Computed values

tetragonal LaTaN2O [P4mm, no. 99]
functional: BEEF-vdW
average electron effective mass: 0.23 m₀

cubic LiCoC4O4 [P-43m, no. 215], at a pressure of 4 GPa
functional: HSE06
V/N: 15.8 Å³/atom

NbSnSe4, sheet, +1% biaxial strain in its plane
functional: r²SCAN
work function φ: 5.57 eV

monoclinic POF [P2_1, no. 4], +3.6% strain along [001], no Poisson relaxation
functional: r2SCAN+D3(BJ)
average electron effective mass: 2.02 m₀

tetragonal FeCu2Ga [P4/mmm, no. 123]
functional: HSE06
calculated band gap: 0.00 eV

tetragonal Ni8Ga [I4/mmm, no. 139]
functional: PBEsol
C13: 181.8 GPa
C33: 298.5 GPa
C44: 134.3 GPa
largest single-site spin moment (m_max): 0.437 μB
isotropic Poisson ratio (VRH): 0.311
isotropic aggregate VP: 6.091 km s⁻¹

hexagonal MgZnPb [P6_3/mmc, no. 194]
functional: r²SCAN
V/N: 22.1 Å³/atom

rhombohedral Mg3Al2O6 [R3m, no. 160]
functional: HSE06
calculated Eg^dir: 5.485 eV
orientationally averaged effective hole mass (harmonic average): 2.694 m₀
GH: 59.74 GPa
modulus of elasticity (Hill average): 160.3 GPa
C11: 254.6 GPa
C12: 157.6 GPa

tetragonal CuGa4AlTe8 [P-42m, no. 111]
functional: TASK
orientationally averaged effective hole mass (harmonic average): 0.829 m₀

tetragonal Rb2VCl2Br4 [I4/mmm, no. 139], parallel spin alignment
functional: rMS-RPBEl
magnetization M: 0.11 Bohr magnetons per atom

tetragonal La2MnAlO6 [P4/mmm, no. 123]
functional: LAK
remark: doubtful: it includes the strain energy of another functional's geometry
formation energy from the elements: -3.32 eV atom⁻¹

Ge3S2Te4 [P3m1]
functional: N12-SX
calculated band gap: 0.00 eV

monoclinic CBr3F3Si [C2/m, no. 12]
functional: rVV10
average electron effective mass: 1.41 m₀

tetragonal BaLaFeRuO6 [P-42c, no. 112]
functional: HSE06
remark: doubtful
calculated band gap: 0.00 eV

MoS2 [C2/m]
functional: mBEEF
remark: doubtful: it includes the strain energy of another functional's geometry
formation energy from the elements: -0.65 eV atom⁻¹
experimental value: MoS2 (P63/mmc): formation enthalpy = -276.1 kJ/mol (single crystal, 298 K)

orthorhombic Ru6Cd5P [Immm, no. 71], at a pressure of 10 GPa
functional: BEEF-vdW
density of states within about 0.4 eV of the Fermi energy: 1.020 states/eV per atom
spin polarisation of the electronic states near the Fermi level: -5.61 %
largest single-site spin moment (m_max): 0.669 μB

MoPt3 [Pm-3m]
functional: rSCAN
magnetization M: 0.53 Bohr magnetons per atom

delafossite CuInO2, -1.5% strain along [1-100], no Poisson relaxation
functional: PBEsol
avg. NN distance rNN: 1.907 Å
minimum first-shell coordination distance d_min of O: 1.820 Å
longest O bond length in the first coordination shell: 1.820 Å

MgCu2-type ScNi2, at a pressure of 5 GPa
functional: AM05
minimum optical phonon frequency ω_min at the Γ point (imaginary modes negative): 119.0 cm-1

monoclinic Zr4NiPt3Ge4 [Pm, no. 6]
functional: r²SCAN
remark: doubtful: the average over energy may be far from the value at the Fermi level itself, and can even change the other way
density of states within about 0.4 eV of the Fermi energy: 0.288 states/eV per atom

orthorhombic KAlZr2O6 [Pmmm, no. 47]
functional: vdW-DF-cx
remark: doubtful: it includes the strain energy of another functional's geometry
formation energy from the elements: -3.00 eV atom⁻¹

monoclinic C6Cl2N2S4 [P2_1/c, no. 14], at a pressure of 6 GPa
functional: r2SCAN+D3(BJ)
longest Cl bond length in the first coordination shell: 1.697 Å
change in cell volume: -18.59 %

monoclinic MoIrNi [P2_1/m, no. 11]
functional: r2SCAN+rVV10
formation energy from the elements: -0.21 eV atom⁻¹

orthorhombic NiAgCuAl [Pmmm, no. 47], ε_biax = +3% in the (001) plane
functional: PET-MAD-S 1.6 (machine-learned potential)
strain energy: 13.31 meV/atom
⟨σ∥⟩ (tension positive): 5.147 GPa

tetragonal CTe2 [P4_2/mnm, no. 136]
functional: r2SCAN+D4
V/N: 36.9 Å³/atom

hexagonal CoWAs2 [P6_3/mmc, no. 194], in the CoWP2 lattice
functional: PBEsol
density of states within about 0.2 eV of the Fermi energy: 0.427 states/eV per atom

La2PtAuGa4Al8 [I4/mmm]
functional: PET-OMat-S (machine-learned potential)
bulk elastic modulus: 85 GPa

V15Cr [Cmmm]
functional: r²SCAN
density of states within about 0.4 eV of the Fermi energy: 1.508 states/eV per atom

hcp Cu [P63/mmc], +3% biaxial strain in the (0001) plane
functional: MACE-MPA-0 (machine-learned potential)
strain energy: 15.88 meV/atom
⟨σ∥⟩ (tension positive): 6.509 GPa

trigonal BaZnO2 [P3_121, no. 152]
functional: r²SCAN
V/N: 16.8 Å³/atom
experimental value: volume = 17.00 Å³/atom (diffraction)

tetragonal SrZn4Sb4 [I4/m, no. 87]
functional: GAM
remark: doubtful: it includes the strain energy of another functional's geometry
formation energy from the elements: 0.13 eV atom⁻¹

trigonal PbCdSnSe3 [P3m1, no. 156]
functional: PBEsol
bulk elastic modulus: 60 GPa